HfZr3Zn8 [P3m1], neutral Zn vacancy (site 1 of 4), 36-atom cell, from the pure elements
functional: DFT-r2SCAN
formation energy: 2.17 eV

Mg4HfAg5 [P4/mmm]
functional: SevenNet-l3i5 (machine-learned potential)
remark: without LO-TO splitting
highest Γ-point phonon frequency: 223 cm-1

Ca3PtZn3 [P-1]
functional: BEEF-vdW
DOS near EF (about ±0.4 eV): 0.607 states/eV per atom

Pd3Ni3Sn2 [Pmmm], neutral Ni-on-Pd antisite (next to 4 Ni, 4 Pd and 4 Sn), 32-atom cell, from the pure elements
functional: DFT-PBEsol
formation energy: 0.50 eV

Bi2SSe2 [R3m, No. 160], ultrathin sheet, number of layers: 3
functional: r²SCAN+rVV10
remark: doubtful
electron affinity: 5.89 eV

silver zinc aluminum sulfide AgZn2AlS4 [I-42m, No. 121]
functional: DFT-HSE06
calculated largest Eg near the Fermi energy: 3.093 eV
calculated highest occupied to lowest unoccupied eigenvalue gap: 3.093 eV

magnesium cadmium telluride MgCd3Te4 [Cm, No. 8], (010) slab, film thickness 4.6 Å
functional: r²SCAN+D3(BJ)-ATM
remark: doubtful: it includes the strain energy of another functional's geometry
surface energy γ: 0.32 J m-2

(110) D03 Fe3Ge surface, film thickness 6.0 Å
functional: MGGAC
magnetic moment: 2.05 μB per atom

Ta5WAs6 [Amm2]
functional: DFT-PBEsol
DOS near EF (about ±0.4 eV): 0.481 states/eV per atom
mixing enthalpy with respect to Cmcm WAs and Cmcm TaAs: -9.342 meV atom⁻¹

GaAl4P4As [Imm2], (100) surface, 3.9 Å film
functional: r²SCAN+D3(BJ)
electron affinity: 3.62 eV

Ru2NiCu5 [P3m1], (11-20) surface, 3.9 Å film
functional: DFT-HSE06
DOS near EF (about ±0.2 eV): 0.312 states/eV per atom
spin polarization around the Fermi energy: 5.70 %
largest single-site spin moment (m_max): 1.489 Bohr magnetons

iron telluride Fe2Te [P-3m1, No. 164], Ru on the Fe site (Ru_{Fe}) (10-fold site), 1-in-16 replacement
functional: rVV10
substitution energy E_sub: 0.12 eV

barium tin germanide Ba4Sn3Ge9 [Cm, No. 8]
functional: DFT-r2SCAN
crystallographic density Dx: 6.071 g/cm^3
⟨dNN⟩: 2.825 Å
cell length a: 11.54 Å
length of lattice vector b: 11.36 Å
lattice constant c: 8.603 Å
conventional unit-cell parameter β: 130.8 deg

NiHf intermetallic [P31m, No. 157]
functional: WC
remark: doubtful: it includes the strain energy of another functional's geometry
heat of formation: -0.41 eV/atom
experimental value: NiHf (Cmcm): formation enthalpy = -96.6 kJ/mol (298 K, direct synthesis calorimetry)

Y4Rh3Pt intermetallic [P4/mmm, No. 123], neutral Rh monovacancy (V_{Rh}) (site 3 of 3), 32-atom supercell
functional: DFT-HSE06
DOS near EF (about ±0.4 eV): 0.410 states/eV per atom

manganese tetraboride, (010) thin film, ≈11 Å thick, B → C substitution at the outermost B sites
functional: HISS
spin polarization around the Fermi energy: 54.87 %
largest single-site spin moment (m_max): 2.798 Bohr magnetons

magnesium cadmium zinc oxide Mg3CdZn3O7 [Cm, No. 8], neutral O monovacancy (V_{O}) (site 1 of 7), supercell size: 28 atoms, reference: pure elements
functional: MACE-MPA-0 (machine-learned potential)
formation energy: 3.80 eV

vanadium tantalum niobium oxide V2TaNbO8 [Immm, No. 71], (001) slab, film thickness 10.0 Å
functional: DFT-r2SCAN
⟨dNN⟩: 1.937 Å
extent of the slab's atomic coordinates along the surface normal: 9.205 Å
minimum interatomic distance: 1.867 Å

Fe2Rh2Pt5 intermetallic [Fmmm, No. 69], (001) slab, film thickness 11.5 Å
functional: BEEF-vdW
magnetic moment: 1.01 μB per atom

Ba2ScIrO6 [Fm-3m], C substituting for O, 1 in 18
functional: DFT-PBEsol
DOS near EF (about ±0.4 eV): 0.331 states/eV per atom
spin polarization around the Fermi energy: -24.57 %
total spin moment ms of the cell: 3.749 Bohr magnetons
largest single-site spin moment (m_max): 0.802 Bohr magnetons

zirconium niobium boride Zr5NbB5 [C2/m, No. 12]
functional: DFT-r2SCAN
crystallographic density Dx: 5.932 g/cm^3
⟨dNN⟩: 2.377 Å
cell length a: 10.88 Å
length of lattice vector b: 4.828 Å
lattice constant c: 6.759 Å
conventional unit-cell parameter β: 108.0 deg

RbSbF3Br [P-1], (010) surface, 20.4 Å film
functional: DFT-PBEsol
calculated energy gap: 3.74 eV

yttrium copper telluride Y5CuTe4 [I4/m, No. 87], Ag on the Cu site (Ag_{Cu}), 1-in-4 replacement
functional: DFT-PBEsol
substitution energy E_sub: -0.18 eV

NbW3S3Se5 [Cm], neutral Se vacancy (site 5 of 5), 24-atom cell
functional: HSE03
DOS near EF (about ±0.4 eV): 0.140 states/eV per atom

sodium magnesium aluminum sulfide NaMg2AlS4 [I-42m, No. 121], (100) slab, film thickness 12.0 Å
functional: DFT-r2SCAN
calculated minimum direct band gap: 2.743 eV

Ag3AuO4 [P-1]
functional: DFT-r2SCAN
DOS near EF (about ±0.4 eV): 0.294 states/eV per atom
mixing enthalpy with respect to C2/c AuO and C2/c AgO: -5.012 meV atom⁻¹

Cd4HgS4Se [Cm, No. 8]
functional: DFT-PBEsol
CBM effective mass: 0.07 m_0

MnCoNi2 [I4/mmm], (100) surface, 5.2 Å film
functional: DFT-PBEsol
surface energy γ: 2.69 J m-2

iron nickel germanide Fe5Ni6Ge [Immm, No. 71]
functional: DFT-r2SCAN
DOS near EF (about ±0.4 eV): 0.594 states/eV per atom
spin polarization around the Fermi energy: -46.75 %
largest single-site spin moment (m_max): 3.033 Bohr magnetons

titanium palladium germanide TiPdGe [P31m, No. 157], Ta on the Ti site (Ta_{Ti}), 1-in-9 replacement
functional: DFT-PBEsol
substitution energy E_sub: 0.87 eV

NiAgCu2 intermetallic [P4/mmm, No. 123]
functional: DFT-HSE06
DOS near EF (about ±0.4 eV): 0.314 states/eV per atom

manganese chromium cobalt germanide Mn7CrCo4Ge4 [P-43m, No. 215]
functional: DFT-PBEsol
remark: doubtful
reflectance R at λ = 589 nm: 66.01 %
refractive index at 589 nm: 4.843
extinction coefficient at 589 nm: 4.780
refractive index at 193 nm: 1.722
extinction coefficient at 193 nm: 1.951